First-principles data

With HSE06, we obtain for rhombohedral chromic oxide (No. 167) a theoretical min. direct gap of 4.468 eV and a maximum site-projected spin moment of 2.834 μB. Experiment gives it an ordered moment of 2.76 μB (corundum, for Cr). Experiment gives Cr2O3 (corundum, R-3c) a smallest direct gap of 3.2 eV (film, 300 K, UV-Vis-IR absorption).

With PBE+D3(BJ), we obtain for monoclinic MoW₃S₆Te₂ (No. 6) a volume per atom of 19.3 Å^3/atom.

With LDA, we obtain for 2H-gallium antimonide (remark: doubtful: the gap is so narrow that the bands may be crossed or inverted) a theoretical min. direct gap of 0.102 eV. Experiment gives GaSb (P63mc) a band gap of 0.84 eV (nanostructure, monochromated valence EELS onset).

With GFN1-xTB (tight binding), we obtain for hexagonal B₃N₂P (No. 187) (remark: doubtful: it relaxed to a cell whose proportions differ from the given one's by over 8%; without LO-TO splitting) a highest optical phonon frequency at Γ of 1625 cm-1.

With r²SCAN, we obtain for monoclinic Ni-Au-Cu-Sn compound Ni₃AuCu₂Sn₂ (No. 6) (biaxially strained by +2.4% in the (001) plane) a density of states N(E) averaged over approximately EF ± 0.2 eV of 0.515 states/eV per atom, an elastic strain energy of 8.918 meV atom⁻¹ and an avg. in-plane stress (+ = tension) of 4.209 GPa.

With PBE0@PBE, we obtain for tetragonal CdBaAsF (No. 129) (uniaxially strained by +1% along [001]) a theoretical min. direct gap of 2.405 eV.

With PBEsol, we obtain for orthorhombic SnSi₂O₆ (No. 21) (biaxially strained by +3% in the (001) plane) a lattice parameter along the a axis of 5.397 angstrom, a b of 9.829 angstrom, a unit-cell parameter c of 5.637 angstrom, a density of 3.008 g/cm3, a mean NN distance of 1.667 angstrom and a minimum first-shell coordination distance d_min of O of 1.634 angstrom.

Calculations on tetragonal scandium gallium aluminum nitride Sc₃GaAlN₅ (No. 107) (biaxially strained by -0.75% in the (001) plane) with PBEsol (remark: doubtful: the gap is so narrow that the bands may be inverted) yield an orientationally averaged effective hole mass (harmonic average) of 0.299 m0.

Calculations on hexagonal SiNiGe (No. 194) with PET-OMat-S (machine-learned potential) yield a formation enthalpy of 0.32 eV per atom.

With PBEsol, we obtain for trigonal lithium hexafluoromanganate(IV) (No. 164) a volume per atom of 10.1 Å^3/atom. In experiments on Li2MnF6 (P-3m1), the volume is 10.44 Å³/atom (diffraction).

Calculations on hexagonal Zn₂TeSe (No. 187) (3 GPa) with PBEsol yield a volume per atom of 25.7 Å^3/atom.

With vdW-DF-cx, we obtain for monoclinic lead tin sulfide PbSnS₂ (No. 8) (remark: doubtful) a volume per atom of 25.5 Å^3/atom.

With Stillinger-Weber (force field), we obtain for tetragonal Cd₄SSeTe₂ (No. 111) a lowest ω_opt(Γ) (< 0 if imaginary) of 78.50 cm-1.

Calculations on monoclinic Ag-Cu-Al compound Ag₂CuAl (No. 8) (Cm-type order, 100% pairs of dissimilar atoms) with PBEsol yield a density of states N(E) averaged over approximately EF ± 0.4 eV of 0.267 states/eV per atom.

With CHGNet 0.3.0 (machine-learned potential), we obtain for tetragonal tantalum vanadium selenide TaVSe₅ (No. 107) (1 GPa) a volume per atom of 37.4 Å^3/atom.

Calculations on Al2B2N3Sb (P-6m2) with LDA (remark: doubtful: it includes the strain energy of another functional's geometry) yield a formation enthalpy of 1.98 eV per atom.